Simulation summary

SnTaBa2O6 (P4/mmm), at 12 GPa / PBEsol / average volume per atom 13 Å^3/atom
D03-ordered triiron aluminide, under biaxial strain of +3.6% in the (111) plane, other dimensions fixed / r2SCAN (remark: without LO-TO splitting) / highest optical phonon frequency at Γ 338 cm^-1
ZnAuCsSe2 (Cmme), [001], [100] shear strain component = +3.38% / r2SCAN / lowest q = 0 optical phonon frequency ν_opt (minus sign if imaginary) 40.83 cm^-1 / average ε∞ 5.325 / orientationally averaged refractive index in the long-wavelength limit 2.308
Ti5Ru (Cmmm) / MACE-MPA-0 (machine-learned potential) (remark: without LO-TO splitting) / highest optical phonon frequency at Γ 224 cm^-1
Sr4Sb2O (I4mm), on the lattice of Sr4Bi2O / HSE06 / computed E_gap 1.6 eV
tetragonal LaVO4 (I41/amd) / PET-OMAD-S+D3(BJ) (machine-learned potential) / mean phonon thermal conductivity κph at a temperature of 300 K 3.963 W/m·K / lattice thermal conductivity κ⊥ (normal to c) at 300 K 2.990 W/m·K / c-axis phonon thermal conductivity κph at T = 300 K 5.910 W/m·K / average κL at 300 K (isotopically pure) 3.968 W/m·K
Pd5Ta (Cmmm) / PBEsol / lowest q = 0 optical phonon frequency ν_opt (minus sign if imaginary) 108.6 cm^-1
CuCo2MnN (P4/mmm) / PBEsol+SOC / total magnetic moment per atom 1.0 μB per atom
AgCd3Ba2 (R-3m) / HSE03+SOC / electronic DOS in a window of about ±0.2 eV centered on the Fermi energy 0.789 states/eV per atom
RhCu2In (P4/mmm) / r²SCAN+D3(BJ)-ATM+SOC / average volume per atom 14 Å^3/atom
barium gallate (BaGa2O4) (I41/a) / HSE06 / compression modulus 108 GPa
BaAgZn2 (R3m) / HSE06 / lowest q = 0 optical phonon frequency ν_opt (minus sign if imaginary) 47.94 cm^-1
Cu3ZnO4 (P-43m) / WC / computed E_gap 0.0 eV
bismuth arsenate (BiAsO4) (I41/a) / PBEsol / computed E_gap 2.8 eV
GaNi2Mg (P4/mmm) / r2SCAN / ρλ perpendicular to the c-axis 7.296 10⁻¹⁶ Ω m² / ρλ along the c-axis 8.603 10⁻¹⁶ Ω m²
InZnTiHf (P4mm), biaxial ε∥ = +1.2%, (001) plane / HSE06 (remark: without LO-TO splitting) / highest optical phonon frequency at Γ 219 cm^-1
CdSr2H6 (Fm-3m) / RPA@r²SCAN / ΔHf -0.3 eV atom⁻¹
PtNb4 (C2/m) / PBEsol / average volume per atom 17 Å^3/atom
SnInAu10 (C2/m) / vdW-DF3-opt2 / average volume per atom 18 Å^3/atom
Al2GaN3 (P-3m1), at 4 GPa / DSH / computed E_gap 5.0 eV; vs measured: Al2GaN3 (alloy, P63mc): band gap = 4.87 eV (film, optical transmittance and reflectance)
NiPtIrTa (I-4m2) / BEEF-vdW / ΔHf -0.6 eV atom⁻¹
CsNaOsO4 (I-4) / PBEsol / average volume per atom 23 Å^3/atom
InNb4C2Se (P-6m2) / r2SCAN / ΔHf -0.7 eV atom⁻¹
PdRh2Zr (P4/mmm) / WC / computed E_gap 0.0 eV
TaMoC2 (R3m) / HSE06 / ΔHf -0.3 eV atom⁻¹
BiIn4CaSb (Cm) / vdW-DF3-opt2 / ΔHf -0.2 eV atom⁻¹
Cd2Hg2Se2STe (Pm) / r2SCAN / density 6.590 g/cm^3 / average nearest-neighbor distance ⟨dNN⟩ 2.634 angstrom / cell length a 7.160 angstrom / b lattice parameter 4.383 angstrom / c 7.577 angstrom / conventional-cell β 90.07 degrees
NbK2O3F (I4mm) / HSEsol / computed E_gap 3.0 eV
P2Se (P21/m), biaxial ε∥ = +0.75%, (001) plane / LDA / average volume per atom 20 Å^3/atom
Zr4ZnInN2 (P-6m2) / SevenNet-0 (machine-learned potential) / average volume per atom 17 Å^3/atom
strontium peroxide (SrO2) (Cmcm), -3% strain along [100], no Poisson relaxation / r²SCAN+D4 / ε(0) 6
wurtzite GaP (P63mc) / PBEsol (remark: doubtful: two programs disagree under PBEsol) / c-axis phonon thermal conductivity κph at T = 300 K 103.8 W/m·K; vs measured: GaP (F-43m): thermal conductivity = 0.8 W/(cm K)